DFT-PBEsol run on rock-salt germanium(II) selenide (space group Fm-3m) finished: atomic volume = 21.4 Å^3/atom; vs experiment: GeSe (Pnma): volume 22.91 Å³/atom (diffraction)
MACE-MPA-0 (machine-learned potential) run on antifluorite magnesium methanide finished: atomic volume = 13.5 Å^3/atom
DFT-r2SCAN run on AgAu2Sb (space group Amm2) finished: atomic volume = 19.8 Å^3/atom
r²SCAN+SOC run on B11 AgTi (space group P4/nmm) finished: atomic volume = 17.1 Å^3/atom; vs experiment: AgTi (P4/mmm): volume 17.17 Å³/atom (diffraction)
rigid-ion Morse (force field) run on Mg5O6Zn (space group P31m), at a pressure of 10 GPa finished: atomic volume = 10.5 Å^3/atom
PET-MAD-S 1.6 (machine-learned potential) run on zinc-blende ZnSe (space group F-43m), (001) in-plane biaxial strain of +3.6% finished: atomic volume = 23.4 Å^3/atom; vs experiment: unstrained ZnSe (F-43m): volume 22.76 Å³/atom (diffraction)
DFT-PBEsol run on Hf2ZrCN2 (space group Imm2) finished: atomic volume = 11.8 Å^3/atom
DFT-PBE run on K2PtCl6-type Cl6MoRb2 finished: atomic volume = 30.1 Å^3/atom
PET-MAD-S 1.6 (machine-learned potential) run on CdGeMgO6Si (space group R3), (0001) in-plane biaxial strain of +3% finished: atomic volume = 10.5 Å^3/atom
DFT-PBE run on Pt4Pd2GeSi2 (space group Immm) finished: atomic volume = 16.3 Å^3/atom
PBE+D3(BJ) run on SSeSn (space group P1), (001) in-plane biaxial strain of +1% finished: atomic volume = 24.3 Å^3/atom
DFT-PBEsol run on wurtzite copper monochloride finished: atomic volume = 18.5 Å^3/atom; vs experiment: volume 21.25 Å³/atom (diffraction)
DFT-PBE run on Sb (space group Pm-3m) finished: atomic volume = 30.1 Å^3/atom; vs experiment: volume 31.55 Å³/atom (diffraction)
AM05 run on Ag2Cl5Na3 (space group C2/m) finished: atomic volume = 21.7 Å^3/atom
DFT-PBEsol run on N5V4Zr (space group Immm), uniaxial strain ε = -1.2% along [100] finished: atomic volume = 9.2 Å^3/atom
DFT-PBE run on BPr9V4 (space group P63/mmc) finished: atomic volume = 27.0 Å^3/atom
DFT-PBE run on lead zirconate titanate 50/50 (space group Pmm2), (001) in-plane biaxial strain of +1% finished: atomic volume = 14.4 Å^3/atom
GFN1-xTB (tight binding) run on GeSiSn (space group Imm2) finished: atomic volume = 25.7 Å^3/atom
SevenNet-l3i5 (machine-learned potential) run on Ag2Cu3Se4 (space group P-43m) finished: atomic volume = 22.1 Å^3/atom
r²SCAN+rVV10 run on OPtTe (space group P3m1) finished: atomic volume = 16.5 Å^3/atom
DFT-PBEsol run on MgZnO2 (space group P3m1), -1% biaxial strain in the (0001) plane finished: atomic volume = 11.8 Å^3/atom
PET-OMat-S (machine-learned potential) run on Pb2SeTe (space group Cm) finished: atomic volume = 32.7 Å^3/atom
PET-OMat-S (machine-learned potential) run on Nb4Zn3Ga6Si3 (space group Pmm2) finished: atomic volume = 15.5 Å^3/atom
PET-OMat-S (machine-learned potential) run on Co5Ge6IrZr (space group Cmm2) finished: atomic volume = 13.8 Å^3/atom